First-principles data

SnO2 in P3_221, #154
functional: PBE
lowest ω_opt(Γ) (< 0 if imaginary): 94.13 1/cm
average electronic part of the relative permittivity: 3.652
mean long-wavelength refractive index: 1.911
experiment: SnO2 (P42/mnm): electronic permittivity 4.05 (average over crystal directions); SnO2 (rutile, P42/mnm): refractive index 2.006